Computed values

PBEsol predicts that a lithium-on-zinc substitution (Li_Zn) (site 1 of 3) in CaZn7O8 [P3m1] (14.3% Li-doped) has a calculated widest band gap in the vicinity of the Fermi level of 1.639 eV and a calculated ε(lowest unoccupied) − ε(highest occupied) of 0.000 eV.
HSE06 predicts that cubic pyrochlore calcium pyrotantalate has a calculated widest band gap in the vicinity of the Fermi level of 3.786 eV and a calculated ε(lowest unoccupied) − ε(highest occupied) of 3.786 eV.
r2SCAN predicts that a cadmium-on-indium substitution (Cd_In) in ordered In0.5Ga0.5F3 [R-3] (site fraction 1/4) has a calculated widest band gap in the vicinity of the Fermi level of 5.006 eV and a calculated ε(lowest unoccupied) − ε(highest occupied) of 0.000 eV.
HSE06 predicts that CsTaP2O8 [C2/m] has a calculated widest band gap in the vicinity of the Fermi level of 5.111 eV and a calculated ε(lowest unoccupied) − ε(highest occupied) of 5.111 eV.
r2SCAN+rVV10 gives a phosphorus-on-sulfur substitution (P_S) (site 2 of 3) in magnesium sulfide (MgS) [P63mc] (site fraction 1/24) a calculated widest band gap in the vicinity of the Fermi level of 2.789 eV and a calculated ε(lowest unoccupied) − ε(highest occupied) of 0.000 eV.
HSE06 gives CsKMgPb [P21/m] a calculated widest band gap in the vicinity of the Fermi level of 0.398 eV and a calculated ε(lowest unoccupied) − ε(highest occupied) of 0.398 eV.
As measured, InAs (wurtzite, P63mc) has a band gap of 0.44 eV (nanostructure, 300 K, polarized photocurrent spectroscopy). CAM-B3LYP predicts that wurtzite indium arsenide has a calculated widest band gap in the vicinity of the Fermi level of 2.481 eV and a calculated ε(lowest unoccupied) − ε(highest occupied) of 2.481 eV.
Experiment gives Sr2TiO4 (I4/mmm) a band gap of 3.52 eV (powder, 295 K, diffuse reflectance). RS-DDH predicts that layered perovskite strontium orthotitanate has a calculated widest band gap in the vicinity of the Fermi level of 4.086 eV and a calculated ε(lowest unoccupied) − ε(highest occupied) of 4.086 eV.
When Ca3MnNiO6 (R-3c) is measured, the ordered moment is 2.2 μB (for Mn, neutron powder diffraction). HSE06 predicts that Ca3MnNiO6 [R-3c] (remark: not the ground state) has a calculated widest band gap in the vicinity of the Fermi level of 4.214 eV, a calculated ε(lowest unoccupied) − ε(highest occupied) of 4.214 eV and a maximum site-projected spin moment of 2.707 Bohr magnetons.
LDA gives a neutral Te vacancy in a sheet of ZrSeTe (36-atom cell) a calculated widest band gap in the vicinity of the Fermi level of 0.342 eV and a calculated ε(lowest unoccupied) − ε(highest occupied) of 0.000 eV.
r2SCAN+rVV10 predicts that ZrPt2S2Se4 [Cm] has a calculated widest band gap in the vicinity of the Fermi level of 0.776 eV and a calculated ε(lowest unoccupied) − ε(highest occupied) of 0.776 eV.
HSEsol predicts that a nitrogen-on-oxygen substitution (N_O) (site 3 of 6) in Mg3InAlO6 [R3m] (site fraction 1/18) has a calculated widest band gap in the vicinity of the Fermi level of 2.960 eV, a calculated ε(lowest unoccupied) − ε(highest occupied) of 2.960 eV, a net μ_spin per cell of 1 Bohr magnetons and a maximum site-projected spin moment of 0.556 Bohr magnetons.
HSE06 predicts that a neutral gallium interstitial (Ga_i) in Ga5AlAs5Sb [Pm] (24-site supercell) has a calculated widest band gap in the vicinity of the Fermi level of 0.568 eV and a calculated ε(lowest unoccupied) − ε(highest occupied) of 0.000 eV.
PBEsol0 gives a strontium-on-lead substitution (Sr_Pb) in Rb2ThPbS4 [P2/m] (site fraction 1/4) a calculated widest band gap in the vicinity of the Fermi level of 3.387 eV and a calculated ε(lowest unoccupied) − ε(highest occupied) of 3.387 eV.
HISS gives a zirconium-on-niobium substitution (Zr_Nb) in RbNbAsO5Cl [P4/nmm] (site fraction 1/4) a calculated widest band gap in the vicinity of the Fermi level of 3.673 eV, a calculated ε(lowest unoccupied) − ε(highest occupied) of 3.673 eV, a net μ_spin per cell of 1 Bohr magnetons and a maximum site-projected spin moment of 0.473 Bohr magnetons.
r2SCAN gives a neutral aluminum monovacancy (V_Al) (next to 2 N) in Ga2Al2NP3 [P1] (32-site supercell) a calculated widest band gap in the vicinity of the Fermi level of 1.288 eV and a calculated ε(lowest unoccupied) − ε(highest occupied) of 0.000 eV.
HSE06 predicts that ordered Ga0.5Al0.5Sb [C222] has a calculated widest band gap in the vicinity of the Fermi level of 1.275 eV and a calculated ε(lowest unoccupied) − ε(highest occupied) of 1.275 eV.
HSE06 predicts that Al2AsSb [Pmc21] has a calculated widest band gap in the vicinity of the Fermi level of 1.567 eV and a calculated ε(lowest unoccupied) − ε(highest occupied) of 1.567 eV.
HSE06 predicts that an oxygen-on-nitrogen substitution (O_N) (site 3 of 3) in ordered In0.4Al0.6N [I-4m2] (site fraction 1/25) has a calculated widest band gap in the vicinity of the Fermi level of 2.231 eV and a calculated ε(lowest unoccupied) − ε(highest occupied) of 0.000 eV.
r2SCAN gives Ag3SbF12 [P-1] a calculated widest band gap in the vicinity of the Fermi level of 1.833 eV and a calculated ε(lowest unoccupied) − ε(highest occupied) of 0.000 eV.
HSE06 predicts that a neutral S vacancy (6-fold site) in Pb4S3Te [Cm] (32-atom cell) has a calculated widest band gap in the vicinity of the Fermi level of 0.511 eV and a calculated ε(lowest unoccupied) − ε(highest occupied) of 0.511 eV.
HSE06 predicts that a bromine-on-nitrogen substitution (Br_N) in Ge2N2O [Cmc21] (site fraction 1/16) has a calculated widest band gap in the vicinity of the Fermi level of 2.353 eV and a calculated ε(lowest unoccupied) − ε(highest occupied) of 2.353 eV.
r2SCAN+D3(BJ) gives Sr3GeO [Imma] a calculated widest band gap in the vicinity of the Fermi level of 0.445 eV and a calculated ε(lowest unoccupied) − ε(highest occupied) of 0.445 eV.
Experiment gives undoped Zn2SiO4 (willemite, R-3) a band gap of 5.4 eV. HSEsol gives a nickel-on-silicon substitution (Ni_Si) in zinc silicate-V [Imma] (site fraction 1/4) (remark: doubtful: the moment doesn't fit the electron count, so bands are partly filled on this k-mesh) a calculated widest band gap in the vicinity of the Fermi level of 1.861 eV, a calculated ε(lowest unoccupied) − ε(highest occupied) of 0.000 eV, a net μ_spin per cell of 3 Bohr magnetons and a maximum site-projected spin moment of 2.045 Bohr magnetons.
In experiments on undoped YN (Fm-3m), the band gap is 1.5 eV. HSE06 predicts that a chlorine-on-nitrogen substitution (Cl_N) in rocksalt yttrium nitride (site fraction 1/16) has a calculated widest band gap in the vicinity of the Fermi level of 0.991 eV and a calculated ε(lowest unoccupied) − ε(highest occupied) of 0.000 eV.
HSE06 predicts that Na2AgSbCl6 [R3] has a calculated widest band gap in the vicinity of the Fermi level of 3.369 eV and a calculated ε(lowest unoccupied) − ε(highest occupied) of 3.369 eV.
PBE0+SOC predicts that ordered Rb0.5K0.5SnBi [P3m1] has a calculated widest band gap in the vicinity of the Fermi level of 0.382 eV and a calculated ε(lowest unoccupied) − ε(highest occupied) of 0.382 eV.
r2SCAN0 predicts that a neutral W vacancy (site 4 of 4) in W4MoS10 [R3m] (45-atom cell) has a calculated widest band gap in the vicinity of the Fermi level of 1.158 eV and a calculated ε(lowest unoccupied) − ε(highest occupied) of 1.158 eV.
PBEsol predicts that As substituting for Se (site 1 of 3) in Be2ZnSe3 [Cc] (1 in 18) has a calculated widest band gap in the vicinity of the Fermi level of 2.210 eV and a calculated ε(lowest unoccupied) − ε(highest occupied) of 0.000 eV.
TASK predicts that Bi2InSb3Te9 [P3m1] has a calculated widest band gap in the vicinity of the Fermi level of 0.475 eV and a calculated ε(lowest unoccupied) − ε(highest occupied) of 0.475 eV.
HSE06 gives a neutral indium monovacancy (V_In) in ordered Sc0.25In0.5Al0.25N [Amm2] (32-site supercell) a calculated widest band gap in the vicinity of the Fermi level of 1.028 eV, a calculated ε(lowest unoccupied) − ε(highest occupied) of 1.028 eV, a net μ_spin per cell of 3 Bohr magnetons and a maximum site-projected spin moment of 0.707 Bohr magnetons.
r2SCAN+D3(BJ)-ATM gives ordered In0.5Ga0.5P0.5As0.5 [P-4m2] a calculated widest band gap in the vicinity of the Fermi level of 0.933 eV and a calculated ε(lowest unoccupied) − ε(highest occupied) of 0.933 eV.